First-principles data

At the N12 level, monoclinic Au2AsPO8 (space group C2) (remark: doubtful: it relaxed to a cell whose proportions differ from the given one's by over 8%) shows a B0 of 27 GPa.

According to hybrid DFT (HSE06), beta-cristobalite SiO2 (space group I-42d) has a B0 of 26 GPa. Experimentally, SiO2 (rutile-type (stishovite), P42/mnm) has a bulk modulus of 309.9 GPa (300 K, X-ray diffraction in diamond anvil cell).

According to DFT (PBEsol), tetragonal Zr3In2Al (space group P4/mmm) has a B0 of 106 GPa.

At the SevenNet-0 (machine-learned potential) level, Pd2Au2Al (space group I4/mmm) shows a B0 of 146 GPa.

According to DFT (PBEsol), CaZn2Al2 (space group I4/mmm) (remark: doubtful: it relaxed to a cell whose proportions differ from the given one's by over 8%) has a B0 of 69 GPa.

According to PET-OMAD-S (machine-learned potential), rhombohedral NaLiPbGeCl6 (space group R3) has a B0 of 14 GPa.

According to DFT (PBEsol), rhombohedral K3Na3As2PH3 (space group R3) has a B0 of 18 GPa.

According to DFT (PBEsol), orthorhombic V5InBC (space group Imm2) has a B0 of 199 GPa.

At the MACE-MPA-0 (machine-learned potential) level, orthorhombic Ta3VPt8Ni4 (space group I222) shows a B0 of 260 GPa.

According to SevenNet-0 (machine-learned potential), orthorhombic Ag2GeTe3 (space group Cmc21) has a B0 of 36 GPa.

According to rVV10, rhombohedral Hf2TiTe6 (space group R-3) has a B0 of 30 GPa.

At the PET-OMat-S (machine-learned potential) level, Sc2Ni3Zn (space group P63/mmc) shows a B0 of 125 GPa.